## HfW3S4O4 [Cmmm, no. 65], -0.75% biaxial strain in the (001) plane
GGA-PBE results
lattice constant a: 6.934 Å
lattice constant b: 8.502 Å
lattice constant c: 6.148 Å
density: 8.451 g/cm³
mean distance to the nearest neighbour: 2.159 Å
shortest distance from S to its first shell of neighbours: 2.374 Å

## silver manganese tin oxide (Ag2MnSnO4) [Pc, no. 7]
PBE+U results
net magnetic moment: 0.00 μB/atom

## hexagonal HfB2
LDA results
volume: 9.5 Å³/atom
measured: volume 9.90 Å³/atom (diffraction)

## calcium aluminum hafnium oxide (CaAl2HfO6) [Imm2, no. 44], +2.4% uniaxial strain along [100]
GGA-PBEsol results
mean electron effective mass: 1.06 m_e

## CuBiSeCl2 [Cmcm, no. 63]
r2SCAN+D3(BJ) results
volume: 22.6 Å³/atom

## AgAlO2 [P3m1]
GGA-PBEsol results
volume: 12.3 Å³/atom
measured: AgAlO2 (P63/mmc): volume 11.09 Å³/atom (diffraction)

## Al4MgZnO8 [F-43m], +2% biaxial strain in the (111) plane
GGA-PBE results
hole mass (harmonic mean over directions): 1.010 m_e
energy relative to the unstrained cell: 9.423 meV/atom
mean in-plane stress, positive in tension: 7.761 GPa

## rocksalt VH
r²SCAN results
density of states within about 0.2 eV of the Fermi level: 0.766 states/eV per atom
mean Fermi velocity: 2.866 10⁵ m/s

## Pd3Fe intermetallic [Pm-3m, no. 221], on the lattice of Ni3Fe
revPBE results
density of states within about 0.2 eV of the Fermi level: 0.786 states/eV per atom
mean Fermi velocity: 3.125 10⁵ m/s
spin polarisation near the Fermi level: -49.77 %
largest spin moment on one atom: 2.935 μB
measured: unstrained Pd3Fe (Cu3Au type, Pm-3m): ordered moment 2.86 μB (for Fe)

## L12 TiCo3 [Pm-3m], -1% biaxial strain in the (110) plane
PET-OMat-S (machine-learned potential) results
volume: 11.3 Å³/atom
measured: unstrained TiCo3 (Pm-3m): volume 11.38 Å³/atom (diffraction)

## LaPdGa2 intermetallic [Cmmm, no. 65]
MACE-MPA-0 (machine-learned potential) results
lowest optical phonon at the zone centre (negative if imaginary): 53.10 cm⁻¹

## 4H diamond (C) [P63/mmc]
SCC-DFTB (tight binding) results
shear modulus (Hill average): 567.9 GPa
Young's modulus (Hill average): 1256 GPa
elastic constant C11: 1329 GPa
elastic constant C12: 176.9 GPa
elastic constant C13: 83.27 GPa
measured: C (diamond, Fd-3m): shear modulus 536 GPa (Voigt average of single-crystal constants), Young's modulus 1140 GPa (indenter)